Crystal	Symmetry	Case	Method	Remark	Highest-frequency Γ mode without LO–TO splitting [cm⁻¹]	expt.
trigonal zinc sulfide (ZnS)	P3m1	-	HSE06	without LO-TO splitting	344	ZnS (F-43m): highest zone-centre phonon 277.5 cm⁻¹ (16 K, Raman scattering)
BaCaSr4In2O2	I4/mmm	-	HSE06	without LO-TO splitting	304	-
AgCu2AsSe4	I-42m	on the lattice of AgCu2AsS4	MACE-MPA-0 (machine-learned potential)	without LO-TO splitting	297	-
K2HgSiSe4	I-42m	-1.2% uniaxial strain along [001]	r2SCAN	without LO-TO splitting	398	-
InSb2Te	P-1	-1% biaxial strain in the (010) plane	PBEsol	without LO-TO splitting	154	-
Mn6ZnGaSn4	P6/mmm	-	MACE-MPA-0 (machine-learned potential)	without LO-TO splitting	228	-
rhombohedral potassium hexafluoroaurate (KAuF6)	R-3	-	BEEF-vdW	without LO-TO splitting	572	-
tetragonal Tl2PBi	I-42d	cell parameters taken from In2PBi	r2SCAN	without LO-TO splitting	295	-
monoclinic In2Ti2O7	C2/m	-	HSE06	without LO-TO splitting	893	-
tetragonal MnFeAl2	P4/mmm	(100) plane strained biaxially by +1%	r2SCAN	without LO-TO splitting	328	-
HfTiSn2C4	P3m1	-1% biaxial strain in the (11-20) plane	PBEsol	without LO-TO splitting	738	-
tetragonal bismuth arsenate (BiAsO4)	I4_1/a	-	PBEsol	without LO-TO splitting	777	-